formula  space group  case  functional  remark  result  experimental value
Ni2CoFeB2  #42  +1.5% shear strain between [100] and [010]  DFT-LDA  -  density of states within about 0.2 eV of the Fermi level 0.873 states/eV per atom; spin polarisation near the Fermi level -40.50 %; largest spin moment on one atom 2.223 μB  -
gallium(II) sulfide (GaS)  #166  -2.4% biaxial strain in the (0001) plane  DFT-LDA  without LO-TO splitting  highest zone-center phonon 380 cm⁻¹  GaS (3R rhombohedral R-3m): highest zone-centre phonon = 362 cm⁻¹ (film, Raman)
Hg2PI  #160  -  r2SCAN meta-GGA  -  density of states within about 0.2 eV of the Fermi level 0.037 states/eV per atom  -
TaTiCSi  #160  -  r2SCAN meta-GGA  -  volume 13.5 Å³ per atom  -
wurtzite zinc telluride  #186  -  PET-MAD-S 1.6 (machine-learned potential)  -  volume 28.5 Å³ per atom  volume = 27.59 Å³/atom (diffraction)
B2NP  #160  +1.5% biaxial strain in the (0001) plane  GW (G₀W₀@PBE)  -  calculated smallest direct gap 2.309 eV  -
MgAl3  Cmmm  -1.5% biaxial strain in the (001) plane  MACE-MPA-0 (machine-learned potential)  -  volume 17.6 Å³ per atom  -
cesium sodium yttrium chloride (Cs2NaYCl6)  #225  -  HSE06 hybrid DFT  -  calculated smallest direct gap 6.603 eV  -